- CuO4Se [Cmcm, No. 63]: SevenNet-l3i5 (machine-learned potential) volume 13 Å³ per atom
- hcp Co, biaxially strained by -3% in the (0001) plane: DFT-PBE volume 10 Å³ per atom [experiment: unstrained Co (P63/mmc): volume 11.08 Å³/atom (diffraction)]